Computed values

When HgMgSe2 (mercury magnesium selenide) (P3m1) is calculated with MACE-MPA-0 (machine-learned potential), the volume is 29.1 Å³ per atom.
We ran HSE06@PBE on TaNbO5 (Pmn21) (-3% biaxial strain in the (001) plane) and found that its calculated band gap is 3.89 eV.
When ReSTe (R3m) is calculated with PBE+D3(BJ), the volume is 19.7 Å³ per atom. In the lab, ReSTe (F-43m) shows a volume of 21.19 Å³/atom (diffraction).
We ran SevenNet-0 (machine-learned potential) on Cd2SSe (Cm) and found that its volume is 28.1 Å³ per atom.
When CrNiTe2 (chromium nickel telluride) (R3m) is calculated with BLYP (remark: doubtful), the density of states within about 0.2 eV of the Fermi level is 0.859 states/eV per atom, the mean Fermi velocity is 3.218 10⁵ m/s, the spin polarisation near the Fermi level is 59.39 % and the largest spin moment on one atom is 3.794 μB.
When HfZr3Se8 (P-3m1) (-0.8% biaxial strain in the (0001) plane) is calculated with PET-OMat-S+D3(BJ) (machine-learned potential) (remark: without LO-TO splitting), the highest zone-center phonon is 258 cm⁻¹.
We ran GFN1-xTB (tight binding) on Bi3SbSe6 (R-3m) and found that its bulk modulus is 30 GPa.
We ran PBE on Au5Cu3Sn8 (C2/m) and found that its bulk modulus is 75 GPa.
When GdScO3 (Pnma) is calculated with PBE, the lattice constant a is 5.783 Å, the lattice constant b is 8.024 Å, the lattice constant c is 5.516 Å, the density is 6.492 g/cm³, the mean distance to the nearest neighbour is 2.143 Å and the shortest distance from Sc to its first shell of neighbours is 2.101 Å. When it is measured, a = 5.481, c = 7.929 Å (orthorhombic perovskite, Pbnm setting, on the paper's own axes) and the density is 6.638 g/cm³ (perovskite, from unit-cell volume).
When Ba3ZrNb2O9 (Cmmm) is calculated with r2SCAN, the volume is 14.1 Å³ per atom.
We ran SevenNet-0 (machine-learned potential) on MgZn3O4 (magnesium zinc oxide) (P3m1) ((0001) plane strained biaxially by -3.6%) and found that its volume is 11.9 Å³ per atom.
We ran PBEsol on HfTi3Si4 (hafnium titanium silicide) (Pmmm) (uniaxial strain ∥ [010]: +1%) and found that its longest distance from Si to its first shell of neighbours is 2.907 Å and its mean transverse strain is -0.302 %.
When TaTe4 (tantalum telluride) (P4/mcc) ((001) plane strained biaxially by -2.4%) is calculated with PBEsol (remark: doubtful), the lowest optical phonon at the zone centre (negative if imaginary) is -90.70 cm⁻¹.
We ran r2SCAN on rock-salt LiCl (Fm-3m) and found that its density is 2.134 g/cm³, its mean distance to the nearest neighbour is 2.546 Å, its lattice constant a is 5.091 Å and its mean distance from the Cl site to its 6 nearest neighbours is 2.546 Å. Experimentally, it has a density of 2.068 g/cm³ (rock salt, 295 K, X-ray density) and a = 5.14 Å (rock-salt, 323 K, salt in PDMS foam, dry N2, partly dehydrated, in situ XRD).
We ran PBE+D3(BJ) on NiPS3 (C2/m) (+1% (001) biaxial strain, out-of-plane dimension fixed) and found that its magnetic moment is 0.00 μB per atom.
We ran PBE on Zn3SeTe2 (P63mc) and found that its bulk modulus is 47 GPa.
We ran PET-MAD-S 1.6+D3(BJ) (machine-learned potential) on SnGeF8 (C2/m) and found that its lowest optical phonon at the zone centre (negative if imaginary) is -165.4 cm⁻¹.
We ran r2SCAN on intermetallic FePt2Ni (Pmmm) and found that its density of states within about 0.2 eV of the Fermi level is 0.827 states/eV per atom, its mean Fermi velocity is 3.544 10⁵ m/s, its spin polarisation near the Fermi level is -63.15 % and its largest spin moment on one atom is 3.449 μB.
We ran PBE on wurtzite GaN (P63mc) and found that its static dielectric constant is 10.9. In experiments on it, the static permittivity is 9 (300 K).
We ran r2SCAN+rVV10 on ScPb2TaO6 (scandium lead tantalum oxide) (Amm2) (uniaxial strain ∥ [001]: +0.5%) and found that its volume is 13.7 Å³ per atom.
When Ruddlesden-Popper Sr2TiO4 (I4/mmm) (at 2 GPa) is calculated with r2SCAN, the change in volume is -1.381 %.
We ran PBEsol on lonsdaleite (C) and found that its electron effective mass is 0.37 electron masses. In the lab, C (diamond, Fd-3m) shows an electron mass of 0.386 m_e (single crystal, conductivity, time-resolved cyclotron resonance).
When Zn4HgTe5 (zinc mercury telluride) (Imm2) is calculated with PBE+D3, the formation energy is -0.34 eV per atom.
When Ba2ZrSnO6 (barium zirconium tin oxide) (Fm-3m) is calculated with HSE06@PBE, the calculated band gap is 6.01 eV. In experiments on BaZr0.5Sn0.5O3 (alloy, Pm-3m), the band gap is 4.2 eV (UV-vis diffuse reflectance at room temperature).
We ran HSE06@PBE on Si2As2O (Cmc21) (on the lattice of Si2P2O) and found that its calculated band gap is 1.27 eV.
We ran rSCAN on a sheet of MoSeTe (+1.5% biaxial strain in its plane) (remark: doubtful) and found that its electron affinity is 5.01 eV.
We ran PBEsol on intermetallic AuCuSn2 (Pmma) and found that its bulk modulus is 90 GPa.
We ran MS2 on MgCdSeTe (Pmm2) and found that its calculated band gap is 1.56 eV.
When NaSc2AgO4 (sodium scandium silver oxide) (C2/m) is calculated with PBE, the formation energy is -2.50 eV per atom.
When ZrBaGe2O7 (Imma) is calculated with SevenNet-l3i5+D3(BJ) (machine-learned potential) (remark: without LO-TO splitting), the highest zone-center phonon is 791 cm⁻¹.
We ran PBEsol+U on a freestanding sheet of GaCrS2Br2 and found that its magnetic moment is 0.50 μB per atom.
We ran PET-MAD-S 1.6 (machine-learned potential) on NaCl-type LiBr and found that its shear modulus (Hill average) is 18.67 GPa, its Young's modulus (Hill average) is 45.73 GPa, its elastic constant C11 is 49.34 GPa, its elastic constant C12 is 16.82 GPa, its elastic constant C44 is 20.48 GPa and its Poisson's ratio (Hill average) is 0.225. Experimentally, it has a shear modulus of 14.7 GPa (rock salt, 300 K, Hill average of single-crystal elastic constants, ultrasonic pulse), a Young's modulus of 37.67 GPa (NaCl structure, polycrystal, 298 K, Voigt-Reuss-Hill average of single-crystal constants, from single-crystal elastic constants), a C11 of 39.4 GPa (300 K), a C12 of 18.8 GPa (rock salt, single crystal), a C44 of 18.85 GPa (300 K) and a Poisson's ratio of 0.255 (NaCl structure, polycrystal, 298 K, Voigt-Reuss-Hill average of single-crystal constants, from single-crystal elastic constants).